Computed values

Q: What does HSE06@PBE give for trigonal Y2InN3 [P-3m1]?
A: The calculated band gap is 1.7 eV.

Task: estimate the PBEsol result for tetragonal RbPbI2Br [P4/mmm] (external pressure of 2 GPa).
Answer: change in volume -8.399 %

Task: estimate the TPSS result for tetragonal Sn3S2Se [I4/mmm].
Answer: volume 25 Å³ per atom

Q: What does MEAM (force field) give for 24R-SiC [R3m] (biaxial ε_∥ = +1.6%, (10-10) plane)?
A: The energy relative to the unstrained cell is 7.634 meV/atom and the mean in-plane stress, positive in tension is 7.262 GPa.

Task: estimate the HSE06 result for a free-standing 2D crystal of SnCdSSe (strained -0.8% along both in-plane axes).
Answer: calculated band gap 0.9 eV

Task: estimate the PBEsol result for a free-standing 2D crystal of GaS.
Answer: calculated smallest direct gap 2.771 eV

Task: estimate the BLYP result for tetragonal FeIr3PtNi3 [P-4m2].
Answer: density of states within about 0.2 eV of the Fermi level 1.320 states/eV per atom, spin polarisation near the Fermi level 6.86 % and largest spin moment on one atom 2.797 μB

Q: What does r2SCAN give for β-FeB [Pnma] (spins ferromagnetic)?
A: The net moment is 1.0 μB per atom.
Measurements on FeB (beta-FeB type, Pnma) find a saturation moment per atom of 0.55 μB (4 K, magnetometry).